Simulation summary

| crystal | space group | system | functional | remark | result | measured |
|---|---|---|---|---|---|---|
| Zr₂O₂STe | No. 4 | (100) slab, 17.4 Å thick film | DFT (LDA) | - | ionisation energy 5.52 eV | - |
| NbC | No. 194 | (0001) slab, 4.4 Å thick film | DFT-PBE | - | electronic density of states near the Fermi level (within about 0.2 eV) 0.487 states/eV per atom | - |
| alpha-GeSe | - | nanosheet, 2-layer-thick film | RPBE | - | calculated Eg 1.05 eV | GeSe (Pnma): band gap 1.26 eV (nanostructure, 4 layers, diffuse reflectance) |
| CsCaCl₃ | No. 65 | V_Cs×, 30-atom supercell, -1.5% in-plane biaxial strain, (110)-oriented in the ordered crystal's frame, pure-element reservoirs | DFT-r2SCAN | doubtful: it includes the strain energy of another functional's geometry | formation energy 6.16 eV | - |
| WGeSi | Cmmm | (100) surface, 4.7 Å film | DFT-PBE | - | work function Φ 4.73 eV | - |
| MoGeSi | No. 65 | (010) slab, 12.1 Å thick film | DFT-PBE | - | mean nearest-neighbour (NN) spacing 2.590 angstrom; separation of the film's two opposite outermost atomic planes 11.25 angstrom; shortest interatomic contact 2.415 angstrom | - |
| HfMoFe₂Sb₂ | No. 160 | (11-20) slab, 4.2 Å thick film | RPBE+U | doubtful: it includes the strain energy of another functional's geometry | surface formation energy 1.53 J/m² | - |
| nitratine (NaNO3) | R-3c | - | DFT-PBE | - | lattice constant a 5.164 angstrom; unit-cell parameter c 17.02 angstrom | a = 5.07, c = 16.82 Å (calcite type, 298 K) |
| Pb3HfZrTiO9 | P3m1 | - | SevenNet-0 (machine-learned potential) | - | second-order elastic constant C11 194.9 GPa; second-order elastic constant C12 110.7 GPa; second-order elastic constant C13 68.21 GPa; second-order elastic constant C33 181.2 GPa; second-order elastic constant C44 -30.72 GPa; max. Γ phonon freq. (computed cell) 767.4 cm-1 | - |
| Ge₆Se₇S₅ | No. 1 | - | DFT-PBEsol | - | conduction-band effective mass 1.06 m₀ | - |
| Zr3Ti2C5 | C2/m | (010) surface, 4.6 Å film | DFT-PBE | - | mean nearest-neighbour (NN) spacing 2.146 angstrom; separation of the film's two opposite outermost atomic planes 2.318 angstrom; shortest interatomic contact 2.048 angstrom | - |
| AlB₅N₆ | No. 189 | - | rVV10 | - | polycrystalline shear modulus in the Voigt-Reuss-Hill approximation 71.37 GPa; VRH Young's modulus 179.7 GPa | - |